Calculated properties

| Crystal | Space group | System | Method | Remark | Result | experimental value |
|---|---|---|---|---|---|---|
| VTaNbC3 | #164 | - | DFT (PBEsol) | without LO-TO splitting | top optical phonon 692 cm⁻¹ | - |
| BaO (barium oxide) | #194 | - | r2SCAN meta-GGA | - | lowest optical phonon at the zone centre (negative if imaginary) 78.15 cm⁻¹; mean electronic relative permittivity 3.443; long-wavelength refractive index (mean over directions) 1.855; birefringence (extraordinary less ordinary index) -0.016 | BaO (Fm-3m): electronic permittivity 3.9 (from n squared), refractive index 1.98 (at 589 nm, made by fusion) |
| PdSe (palladium(II) selenide) | #131 | at 3 GPa | DFT (PBEsol) | - | density of states within about 0.2 eV of the Fermi level 0.301 states/eV per atom; mean Fermi velocity 2.680 10⁵ m/s; Drude plasma energy (mean over directions) 1.672 eV; Drude plasma energy (in the basal plane) 1.465 eV; Drude plasma energy (along c) 2.023 eV; resistivity times mean free path, ρλ (mean over directions) 58.32 10⁻¹⁶ Ω m² | - |
| AlBN2 | #115 | -1% biaxial strain in the (001) plane | r2SCAN meta-GGA | without LO-TO splitting | top optical phonon 1104 cm⁻¹ | - |
| SrPb5Te6 | C2/m | - | r2SCAN+rVV10 | - | volume 34.8 Å³ per atom | - |
| In3BP3As | #38 | - | r2SCANh | - | calculated smallest direct gap 0.821 eV | - |
| Na2POF5 | #44 | - | DFT (PBEsol) | without LO-TO splitting | top optical phonon 1050 cm⁻¹ | - |
| Ag5In | #189 | - | SevenNet-0 (machine-learned potential) | - | lowest optical phonon at the zone centre (negative if imaginary) 53.83 cm⁻¹ | - |
| RaBe2AsP | #63 | - | DFT (PBEsol) | - | volume 19.1 Å³ per atom | - |
| RuIn3 | #136 | +2.4% uniaxial strain along [110] | MACE-MPA-0 (machine-learned potential) | - | volume 23.0 Å³ per atom | - |
| MgTiN2 | #166 | at 3 GPa | HSE06 hybrid DFT | - | change in volume -1.292 % | - |
| La3YSb4 | #65 | - | r2SCAN meta-GGA | - | volume 34.0 Å³ per atom | - |
| beta-lead(II) oxide | - | - | r2SCAN+rVV10 | - | calculated smallest direct gap 2.705 eV | PbO (P4/nmm): smallest direct gap 2.84 eV (300 K, optical absorption) |
| In4Al2NSb2As3 | Pm | - | PBEsol+D3(BJ) | doubtful: it includes the strain energy of another functional's geometry | energy of formation -0.01 eV per atom | - |
| Ba2SrCaSe4 | #65 | - | DFT-LDA | - | energy of formation -2.04 eV per atom | - |
| Mg5S4Te | I-4m2 | -1% biaxial strain in the (001) plane | DFT (PBEsol) | without LO-TO splitting | top optical phonon 387 cm⁻¹ | - |